Calculated properties

With PBE, we obtain for W₂MoO₉ (Cmmm) (+2% (001) biaxial strain) a computed lowest direct band-gap energy E_dir of 0.877 eV.
With rev-vdW-DF2, we obtain for Sc2Ge2Se5 (P-3m1) a computed lowest direct band-gap energy E_dir of 0.778 eV.
Calculations on ordered Ga₀.₂₅Al₀.₇₅P₀.₂₅As₀.₇₅ (Cm) (uniaxially strained by +1.6% along [010], zero transverse strain) with PBE0@PBE yield a computed lowest direct band-gap energy E_dir of 2.647 eV.
With GW (G0W0 from PBE), we obtain for SnGeSi6 (Pm) (remark: doubtful: the step to a band edge, which was taken from another method's bands, may not hold here) a computed lowest direct band-gap energy E_dir of 0.762 eV.
With PBE+D3(BJ), we obtain for SnSi3C4 (P3m1) (+1.5% biaxial strain in the (0001) plane) a computed lowest direct band-gap energy E_dir of 2.731 eV.
With BLYP, we obtain for Mg₂ZnO₃ (Immm) a computed lowest direct band-gap energy E_dir of 3.211 eV.
With WC, we obtain for NaYZr₂O₆ (Amm2) a computed lowest direct band-gap energy E_dir of 3.799 eV.
With HSE06@PBE, we obtain for tetragonal BiOCl (at 2 GPa) a computed lowest direct band-gap energy E_dir of 4.080 eV. When BiOCl (P4/nmm) at ambient pressure is measured, the smallest direct gap is 3.5 eV (298 K, optical absorption).
With HSE06, we obtain for ScZr₂TaO₈ (I-4) a computed lowest direct band-gap energy E_dir of 5.407 eV.
With PBE+D3(BJ), we obtain for ordered GaTe₀.₅Se₀.₅ (R3m) (-1% (0001) biaxial strain) a computed lowest direct band-gap energy E_dir of 0.437 eV. Measurements on GaTe0.5Se0.5 (alloy, monoclinic, C2/m) find a band gap of 1.8 eV (nanostructure, photoluminescence).
Calculations on ordered PbS₀.₅Se₀.₂₅Te₀.₂₅ (P2/m) (-1% (001) biaxial strain) with HSE06 yield a computed lowest direct band-gap energy E_dir of 0.521 eV.
With HSE06@PBE, we obtain for MgZn3Te4 (Pmm2) a computed lowest direct band-gap energy E_dir of 2.094 eV. Experiment gives MgZn3Te4 (alloy, F-43m) a band gap of 2.4 eV (UV-vis-NIR transmittance).
With GW (G0W0 from PBE), we obtain for NaHS (P21/m) (+3.6% shear strain between [001] and [010]) a computed lowest direct band-gap energy E_dir of 5.284 eV.
Calculations on ordered Mg₀.₂₅Cd₀.₂₅Zn₀.₅O (P3m1) with HSE06@PBE yield a computed lowest direct band-gap energy E_dir of 1.932 eV.
Calculations on BAl3As4 (Amm2) (+3% biaxial strain in the (100) plane) with GLLB-SC yield a computed lowest direct band-gap energy E_dir of 0.476 eV.
With PBE0, we obtain for Ba2ZrTiO6 (P4/mmm) (+1.5% biaxial strain in the (110) plane) a computed lowest direct band-gap energy E_dir of 4.346 eV.
Calculations on beta-Li₂SO₄ (P2₁/c) (uniaxially strained by -2% along [010]) with HSE06@PBE yield a computed lowest direct band-gap energy E_dir of 7.997 eV.
Calculations on CdS (P3m1) (+3% equibiaxial strain in (0001), other strain components zero) with PBEsol yield a computed lowest direct band-gap energy E_dir of 0.837 eV. When unstrained CdS (P63mc) is measured, the band gap is 2.4 eV (bulk).
With GLLB-SC, we obtain for LiH (Fm-3m) a computed lowest direct band-gap energy E_dir of 6.314 eV.
Calculations on antifluorite Li₂S (+3.6% (110) biaxial strain) with GW (G0W0 from LDA) yield a computed lowest direct band-gap energy E_dir of 5.548 eV.
With HSE06, we obtain for LiGaMo2O8 (P-1) (-3.6% biaxial strain in the (010) plane) a computed lowest direct band-gap energy E_dir of 4.651 eV.
With GW (G0W0 from PBE), we obtain for IF3 (Cmc21) a computed lowest direct band-gap energy E_dir of 4.878 eV.
Calculations on a sheet of ordered W₀.₅Mo₀.₅SSe (ε_biax = +1.6% in plane) with HSE06 yield a computed lowest direct band-gap energy E_dir of 1.956 eV.
Calculations on YInGa₂N₄ (I-4) with PBE0@PBE yield a computed lowest direct band-gap energy E_dir of 3.201 eV.
With RPBE, we obtain for otavite (CdCO₃) a computed lowest direct band-gap energy E_dir of 3.655 eV.
With HSE06, we obtain for R8 Si (R-3) a computed lowest direct band-gap energy E_dir of 1.516 eV. Experiment gives Si (phase not stated) a smallest direct gap of 3.4 eV (4 K).
Calculations on Al₃PAsSb (P3m1) with B3PW91 yield a computed lowest direct band-gap energy E_dir of 1.795 eV.
With r2SCAN0, we obtain for ordered GaP₀.₅As₀.₂₅Sb₀.₂₅ (Pmm2) a computed lowest direct band-gap energy E_dir of 1.975 eV.
Calculations on La2Zr2O7 (Fd-3m) with PW91 yield a computed lowest direct band-gap energy E_dir of 3.959 eV.
Calculations on Lu2Sn2O7 (C2/m) with PBE yield a computed lowest direct band-gap energy E_dir of 2.509 eV.
Calculations on In₂GaP₃ (Imm2) with LDA yield a computed lowest direct band-gap energy E_dir of 0.842 eV.
With GW (G0W0 from PBE), we obtain for β-cristobalite SiO₂ (I-42d) (+1% (001) biaxial strain) a computed lowest direct band-gap energy E_dir of 8.795 eV. In the lab, unstrained SiO2 (P42/mnm) shows an optical gap of 8.75 eV (single crystal, 290 K, optical absorption threshold).